Hf3Si2 (P4/mbm): theory against experiment

Density. Calculations give 11.01 g/cm³ with optB86b-vdW, 11.16 g/cm³ with revTPSS, 10.96 g/cm³ with DFT-r2SCAN, 10.84 g/cm³ with DFT-PBE, 11.04 g/cm³ with r2SCAN+rVV10 and 11.19 g/cm³ with DFT-PBEsol. Measurements give 10.92 g/cm³ (U3Si2 type).

Lattice constant a. Calculations give 6.994 Å with vdW-DF-cx, 6.976 Å with DFT-PBEsol, 6.981 Å with DFT-HSE06, 6.924 Å with DFT (LDA), 6.976 Å with PBE+D3, 7.006 Å with PBE0, 6.988 Å with r2SCAN+rVV10, 7.01 Å with rev-vdW-DF2, 6.993 Å with r2SCANh, 7.03 Å with DFT-PBE, 7.062 Å with revPBE, 6.979 Å with OFR2, 6.955 Å with revPBE+D3 and 6.999 Å with DFT-r2SCAN. Measurements give 7 Å (U3Si2 type) and 6.982 Å (powder, Debye-Scherrer X-ray diffraction).

Lattice constant c. Calculations give 3.625 Å with MS2, 3.568 Å with DFT (LDA), 3.659 Å with DFT-r2SCAN, 3.678 Å with PBE0, 3.594 Å with revPBE+D3, 3.606 Å with DFT-PBEsol, 3.67 Å with rVV10, 3.67 Å with r2SCAN-L, 3.634 Å with r2SCAN+D3, 3.666 Å with DFT-HSE06, 3.663 Å with DFT-PBE, 3.722 Å with B3LYP, 3.597 Å with AM05 and 3.618 Å with SCAN. In the lab it is 3.671 Å (U3Si2 type) and 3.66 Å (powder, Debye-Scherrer X-ray diffraction).